NaGdSSe [R3m, No. 160], under biaxial strain of +3% in the (0001) plane, other dimensions fixed | MACE-MPA-0 (machine-learned potential) | elastic strain energy: 14.34 meV per atom | mean in-plane stress σ_∥ (positive = tensile): 2.881 GPa
HfTa [P3̄m1, No. 164] | DFT (r2SCAN) | DOS near E_F (about ±0.2 eV): 1.394 states/eV per atom | average electron speed at the Fermi level: 3.153 10⁵ m/s
NbSiCSn [P3m1, No. 156] | DFT (PBEsol) | average volume per atom: 18.5 Å³ per atom
MgZnO₂ [P3m1, No. 156], under biaxial strain of -2.25% in the (0001) plane, other dimensions fixed | HSE06@PBE | theoretical direct band gap: 3.722 eV; vs expt.: MgZnO2 (alloy, P63mc): band gap 4.5 eV (film)
zirconium tetrabromide (ZrBr₄) [P2/c, No. 13] | HSE06@PBE | theoretical bandgap energy: 4.17 eV
PbCdSiTe4 [R3m] | rev-vdW-DF2 | average volume per atom: 30.1 Å³ per atom
SbNbTe4 [P-6m2], +1.2% uniaxial strain along [1-100] | vdW-DF2 | theoretical bandgap energy: 0.00 eV
magnesium molybdate (MgMoO₄) [Cmcm, No. 63] | r²SCAN0 | theoretical direct band gap: 6.482 eV; vs expt.: MgMoO4 (C2/m): band gap 4.97 eV (single crystal, optical absorption edge)
AuSbPBr [P3m1, No. 156], P = 0.5 GPa | r²SCAN+D4 | average volume per atom: 25.5 Å³ per atom
W₃Mo [R3̄m, No. 166] | optB88-vdW | DOS near E_F (about ±0.2 eV): 0.510 states/eV per atom | average electron speed at the Fermi level: 7.702 10⁵ m/s
ZrCuHg₂ [F4̄3m, No. 216] | DFT (r2SCAN) | average volume per atom: 18.7 Å³ per atom; vs expt.: volume 21.07 Å³/atom (diffraction)
Sn₂AlTaO₆ [P4/mmm, No. 123] | DFT (PBE) | a: 3.963 Å | unit-cell parameter c: 7.865 Å | density: 7.277 g/cm^3 | mean NN distance: 2.086 Å